In experiments on unstrained ZrTiO4 (alloy, Pbcn), the band gap is 3.65 eV (diffuse reflectance at room temperature). We ran HSE03 on ZrTiO<sub>4</sub> (C2/m) (under biaxial strain of +1.5% in the (010) plane, other dimensions fixed) and found that its calculated lowest direct bandgap is 4.844 eV.